Q: What does r2SCAN+rVV10 give for the (110) face of caesium silver iron chloride double perovskite (14.3 Å slab) (remark: not the ground state)?
A: The net magnetization is 0.50 Bohr magnetons per atom.

Q: What does DFT-HSE06 give for a 2D sheet of CrSeI [P2$_1$/m] (1L)?
A: The ionization potential (IP) is 5.88 eV.

Q: What does DFT-r2SCAN give for a neutral C vacancy defect (Vac$_{C}$) (site 2 of 2) in Nb$_2$CN [P$\bar{6}$m2] (relative to the pure elements, supercell of 48 atoms)?
A: The E$_f$ is 0.76 eV.

Q: What does DFT-r2SCAN give for TiPtSi2 [Pmn21]?
A: The enthalpy of formation is -0.57 eV/atom.

Task: estimate the r2SCAN+D3(BJ)-ATM+SOC result for the (100) face of TaAgSrS$_4$ [P2$_1$/m] (11.8 Å slab).
Answer: theoretical lowest direct band-gap energy E$_{dir}$ 2.009 eV

Task: estimate the DFT-PBEsol result for a Cl-on-Se substitution (Cl$_{Se}$) (next to 6 La) in YLa$_4$Se$_5$ [I4/mmm] (1 out of 25).
Answer: energy of substitution 0.61 eV

Task: estimate the PET-OMAD-S (machine-learned potential) result for Ga$_2$Cu$_2$Y [Fmmm].
Answer: mean atomic volume 16.6 Å³ per atom

Q: What does SOGGA give for a neutral Al vacancy defect (Vac$_{Al}$) (next to 3 As and 1 Sb) in AlGaAsSb [P3m1] (calculated in a cell of 36 atoms)?
A: The theoretical electronic gap between occupied and empty levels is 0.000 eV.

Q: What does GW (G0W0 from r2SCAN) give for Bi$_3$SbGe$_2$O$_{10}$ [P1]?
A: The theoretical band gap E$_g$ is 3.75 eV.

Task: estimate the TM result for a neutral Ta vacancy defect (Vac$_{Ta}$) (site 2 of 4) in RuTa$_{15}$ [Pm$\bar{3}$m] (32-site supercell, μ_Ru at the Ru-rich limit) (remark: doubtful: it includes the strain energy of another functional's geometry).
Answer: E$_f$ 2.66 eV

Task: estimate the PBEsol+DMFT result for the (10$\bar{1}$0) face of CoFe$_3$Ta$_2$ [P6$_3$/mmc] (8.1 Å slab).
Answer: largest paramagnetic-state d-shell local moment at long times 1.918 μB, maximum instantaneous local moment of a d shell 2.427 μB and m*/m$_{band}$ 2.513

Q: What does N12-SX give for the (100) surface of Ba2SbSnP [P21/m] (14.7 Å film)?
A: The theoretical band gap E$_g$ is 0.59 eV.

Q: What does AM05 give for an Au-on-Pb substitution (Au$_{Pb}$) (3-fold site) in tetragonal trilead tetraoxide (1 out of 12)?
A: The theoretical maximum gap around the Fermi energy is 1.061 eV and the theoretical electronic gap between occupied and empty levels is 0.000 eV.
Measurements on undoped Pb3O4 (P42/mbc) find a band gap of 2.1 eV (powder, optical).

Q: What does DFT-r2SCAN give for a neutral Nb vacancy defect (Vac$_{Nb}$) (site 4 of 5) in InPd$_3$Nb$_{12}$ [Pmmm] (calculated in a cell of 32 atoms)?
A: The density of states within about 0.4 eV of the Fermi energy is 0.999 states/eV per atom.

Task: estimate the DFT-r2SCAN result for Mo$_4$AlTa$_3$Nb$_8$ [Pm$\bar{3}$m].
Answer: enthalpy of formation -0.09 eV/atom

Task: estimate the DFT (LDA) result for the (001) surface of ScHfAg [Pnma] (12.0 Å film).
Answer: density of states within about 0.2 eV of the Fermi energy 1.742 states/eV per atom

Task: estimate the DFT-HSE06 result for a neutral C vacancy defect (Vac$_{C}$) (next to 2 Si and 2 W) in Ti$_2$WSiC$_4$ [Pm] (relative to the pure elements, supercell of 32 atoms) (remark: doubtful: it includes the strain energy of another functional's geometry).
Answer: E$_f$ 1.67 eV

Q: What does DFT-r2SCAN give for the (10-10) surface of SrAgCu2Sb2 [P-3m1] (15.2 Å film)?
A: The density of states within about 0.2 eV of the Fermi energy is 0.431 states/eV per atom.

Q: What does optPBE-vdW give for a Cu-on-Mn substitution (Cu$_{Mn}$) in Co$_3$MnSe$_4$ [P$\bar{4}$3m] (1 out of 4) (remark: doubtful)?
A: The net spin magnetisation per cell is 0.083 μB and the maximum atom-resolved spin moment is 0.021 μB.

Task: estimate the DFT-HSE06 result for a (100) film of CaRuP (about 12 Å thick (on the ordered crystal's own axes), with Sr for the outermost Ca).
Answer: work function 2.75 eV

Q: What does DFT (LDA) give for a neutral Ga vacancy defect (Vac$_{Ga}$) (site 4 of 4) in AlGa$_2$P$_3$ [Pm] (calculated in a cell of 24 atoms) (remark: doubtful)?
A: The net spin magnetisation per cell is 0.097 μB and the maximum atom-resolved spin moment is 0.016 μB.

Task: estimate the DFT-PBEsol result for SrPS$_4$ [P$\bar{1}$] (remark: without LO-TO splitting).
Answer: highest Γ-point phonon frequency 608 cm^-1

Task: estimate the revTPSS result for AlMn$_4$Ti [F$\bar{4}$3m].
Answer: density of states within about 0.4 eV of the Fermi energy 1.215 states/eV per atom

Task: estimate the N12 result for Ba2IrCuS4O2 [C2/m].
Answer: theoretical band gap E$_g$ 0.00 eV

Q: What does DFT-r2SCAN give for the (010) face of AlIn$_5$As$_3$Sb$_3$ [Amm2] (8.6 Å slab)?
A: The density of states within about 0.2 eV of the Fermi energy is 0.395 states/eV per atom.

Task: estimate the DFT-PBEsol result for the (010) face of lithium metatitanate [C2/c] (12.8 Å slab).
Answer: ionization potential (IP) 6.43 eV

Q: What does DFT (LDA) give for Ga$_4$Co$_2$RuY [R$\bar{3}$m]?
A: The theoretical band gap E$_g$ is 0.00 eV.

Q: What does r2SCAN+D3(BJ) give for the (110) face of InCuRhZr [F$\bar{4}$3m] (9.1 Å slab)?
A: The density of states within about 0.2 eV of the Fermi energy is 0.641 states/eV per atom.

Task: estimate the DFT-r2SCAN result for the (110) face of IrMnTiGe [F$\bar{4}$3m] (4.2 Å slab) (remark: doubtful).
Answer: work function 4.37 eV

Q: What does PBEsol+D3(BJ) give for the (100) face of AuPb$_2$I$_7$ [P$\bar{1}$] (4.3 Å slab) (remark: doubtful: it includes the strain energy of another functional's geometry)?
A: The surface energy γ is 0.28 J m-2.

Task: estimate the DFT-r2SCAN result for the (10$\bar{1}$0) face of AlCu$_5$ [P$\bar{6}$2m] (7.6 Å slab).
Answer: mean NN distance 2.472 angstrom, distance between the top and bottom atomic planes of the slab 6.214 angstrom and minimum atomic pair distance r$_{min}$ 2.451 angstrom

Task: estimate the DFT-HSE06 result for the (10$\bar{1}$0) face of Cr$_4$Mo$_2$V$_3$ [P$\bar{3}$m1] (10.8 Å slab).
Answer: work function 4.01 eV